Calculated properties

1. MgSiO3 (R32): G0W0+BSE refractive index n at 589 nm with electron-hole interaction 1.706; vs observed: MgSiO3 (clinoenstatite): refractive index = 1.66 (at 589 nm, single value)
2. Ca2SSe (R-3m), -0.75% uniaxial strain along [0001]: HSE06+BSE refractive index n at 589 nm with electron-hole interaction 2.491
3. Y3GaO6 (R3): HSE06+BSE refractive index n at 589 nm with electron-hole interaction 2.095
4. SiC (P42/mnm), +1.6% biaxial strain in the (001) plane: HSE06+BSE refractive index n at 589 nm with electron-hole interaction 2.691; vs observed: unstrained SiC (phase not stated): refractive index = 2.62 (at 690 nm, 298 K)
5. AlN (F-43m): G0W0+BSE refractive index n at 589 nm with electron-hole interaction 2.198; vs observed: AlN (P63mc): refractive index = 2.15 (at 413.3 nm)
6. GaAl2N3 (P-3m1), at 2 GPa: HSE06+BSE refractive index n at 589 nm with electron-hole interaction 2.435; vs observed: GaAl2N3 (alloy, P63mc): refractive index = 2.176 (film, in the basal plane, prism coupling at 632.8 nm)
7. BeZnSe2 (P3m1), -1.5% uniaxial strain along [0001]: HSE06+BSE refractive index n at 589 nm with electron-hole interaction 2.702
8. CdSiN2 (I-42d), at 5 GPa: HSE06+BSE refractive index n at 589 nm with electron-hole interaction 2.353
9. BAl2N3 (Cmc21): HSE06+BSE refractive index n at 589 nm with electron-hole interaction 2.171
10. AlSiCN (P3m1): HSE06+BSE refractive index n at 589 nm with electron-hole interaction 2.494
11. In3ScO6 (R-3): G0W0+BSE refractive index n at 589 nm with electron-hole interaction 2.074
12. ScInO3 (R-3): G0W0+BSE refractive index n at 589 nm with electron-hole interaction 2.124
13. B3As2N (Cmc21): HSE06+BSE refractive index n at 589 nm with electron-hole interaction 3.068
14. Ge2N2O (Cmc21): HSE06+BSE refractive index n at 589 nm with electron-hole interaction 2.106; vs observed: Ge2N2O (phase not stated): refractive index = 1.8 (film, GeO2 layer nitrided by long ammonia anneal)
15. SrHfO3 (Cmcm): HSE06+BSE refractive index n at 589 nm with electron-hole interaction 2.108
16. AlBN2 (P-4m2): HSE06+BSE refractive index n at 589 nm with electron-hole interaction 2.279
17. NaLiS (P4/nmm): HSE06+BSE refractive index n at 589 nm with electron-hole interaction 2.253
18. LaBiAl2O6 (R3), +3% biaxial strain in the (0001) plane: HSE06+BSE refractive index n at 589 nm with electron-hole interaction 2.383
19. Cd4SiGeO8 (F-43m), on the lattice of Zn4SiGeO8: HSE06+BSE refractive index n at 589 nm with electron-hole interaction 1.944
20. ScIn2AlN4 (R-3m): HSE06+BSE refractive index n at 589 nm with electron-hole interaction 2.793
21. CsBaCl3 (P4/mbm), on the lattice of CsSrCl3: HSE06+BSE refractive index n at 589 nm with electron-hole interaction 1.816
22. Sr2GeO4 (Ama2): HSE06+BSE refractive index n at 589 nm with electron-hole interaction 1.899
23. ZrGeO4 (I41md), on the lattice of ZrPbO4: G0W0+BSE refractive index n at 589 nm with electron-hole interaction 2.304
24. Mg2ZnO3 (Immm), +1.6% uniaxial strain along [001]: HSE06+BSE refractive index n at 589 nm with electron-hole interaction 1.958
25. Na2Mg2Si2O7 (P-31m): G0W0+BSE refractive index n at 589 nm with electron-hole interaction 1.671; vs observed: Na2Mg2Si2O7 (phase not stated): refractive index = 1.654 (at 589 nm, greatest principal value)
26. Mg5ZnO6 (R32): HSE06+BSE refractive index n at 589 nm with electron-hole interaction 1.839
27. ScAl3N4 (Amm2): G0W0+BSE refractive index n at 589 nm with electron-hole interaction 2.333
28. MgSc2SnO6 (R3), at 8 GPa: HSE06+BSE refractive index n at 589 nm with electron-hole interaction 2.095
29. CdSrBiAsO6 (R3): HSE06+BSE refractive index n at 589 nm with electron-hole interaction 2.437